InGaAlAs3 (P3m1, No. 156)
functional: PBE+D3(BJ)
formation energy: -0.28 eV/atom

TaMoS4, 2D slab
functional: DFT-PBE
formation energy: -0.95 eV/atom

Sn3Si (P3m1)
functional: TPSS
formation energy: 0.14 eV/atom

Al4P3As (Amm2)
functional: DFT-PBE
remark: doubtful: it includes the strain energy of another functional's geometry
formation energy: -0.59 eV/atom

ScBa2Cu3O7 (Pmmm, No. 47)
functional: MACE-MPA-0 (machine-learned potential)
formation energy: -1.89 eV/atom

YHF (F-43m, No. 216)
functional: SevenNet-0 (machine-learned potential)
formation energy: -1.95 eV/atom

D022 VAl3 (I4/mmm)
functional: DFT-PBE
formation energy: -0.31 eV/atom
experiment: formation enthalpy = -111 kJ/mol (at 298 K, by calorimetry)

SnGe (P63/mmc)
functional: DFT-r2SCAN
remark: doubtful: it includes the strain energy of another functional's geometry
formation energy: 0.29 eV/atom

IrCuAl (Pmmm, No. 47)
functional: DFT-PBEsol
formation energy: 0.22 eV/atom

IrNiSi (F-43m)
functional: DFT-PBE
formation energy: 0.01 eV/atom

ReMoS2Se2 (P3m1, No. 156)
functional: PBE+D3(BJ)
formation energy: -0.54 eV/atom

Ti3VSi8 (Cm, No. 8)
functional: DFT (LDA)
remark: doubtful: it includes the strain energy of another functional's geometry
formation energy: -0.58 eV/atom

silica (SiO2) (Fd-3m, No. 227)
functional: MACE-MPA-0 (machine-learned potential)
formation energy: -2.97 eV/atom
experiment: formation enthalpy = -906 kJ/mol (β cristobalite, 298 K)

Mo3Co3Ge2Si (P-6)
functional: DFT (LDA)
remark: doubtful: it includes the strain energy of another functional's geometry
formation energy: -0.30 eV/atom

MgGe2O4 (Imma, No. 74)
functional: DFT (LDA)
formation energy: -2.14 eV/atom

ordered In0.25Al0.5Ga0.25P0.75Sb0.25 (P1, No. 1)
functional: DFT-r2SCAN
formation energy: -0.46 eV/atom

HfTa2C3 (Cmcm, No. 63)
functional: DFT-PBEsol
formation energy: -0.81 eV/atom

LiLaRu2O6 (Imm2, No. 44)
functional: optB88-vdW
remark: doubtful: it includes the strain energy of another functional's geometry
formation energy: -2.03 eV/atom

HgMg2Te3 (P3m1, No. 156)
functional: PBE+D3(BJ)
remark: doubtful: it includes the strain energy of another functional's geometry
formation energy: -0.57 eV/atom

Hf2ZrSiO8 (Cm, No. 8)
functional: DFT-PBE
formation energy: -3.15 eV/atom

Cd3Pb5O8 (Imm2, No. 44)
functional: DFT (LDA)
remark: doubtful: it includes the strain energy of another functional's geometry
formation energy: -1.14 eV/atom

VSiC2 (P3m1)
functional: DFT-PBEsol
remark: doubtful: it includes the strain energy of another functional's geometry
formation energy: 0.09 eV/atom

ScMn4B3O10 (Cm, No. 8)
functional: PBE+U
formation energy: -2.66 eV/atom

ordered Hf0.25Zr0.75Se2 (I-42m, No. 121)
functional: DFT-r2SCAN
formation energy: -1.28 eV/atom

K2NiF4-type Sr2HfO4
functional: DFT-PBE
formation energy: -3.20 eV/atom

ordered Ge0.2Si0.8 (R3m, No. 160)
functional: PET-OMat-S (machine-learned potential)
formation energy: 0.01 eV/atom

CoNiCu (P3m1, No. 156)
functional: DFT-PBE
formation energy: 0.06 eV/atom

Zn4SiS6 (Cc)
functional: revPBE+D3(BJ)
remark: doubtful: it includes the strain energy of another functional's geometry
formation energy: -0.84 eV/atom

CsRbBr8 (Pc)
functional: PET-OMat-S (machine-learned potential)
formation energy: -0.96 eV/atom

Si2C3 (R-3m, No. 166)
functional: rev-vdW-DF2
remark: doubtful: it includes the strain energy of another functional's geometry
formation energy: 0.47 eV/atom

Ta3VO10 (Amm2, No. 38)
functional: DFT-r2SCAN
formation energy: -2.84 eV/atom

ordered Ga0.5In0.5AlO3 (P-3m1, No. 164)
functional: DFT-r2SCAN
remark: doubtful: it includes the strain energy of another functional's geometry
formation energy: -2.56 eV/atom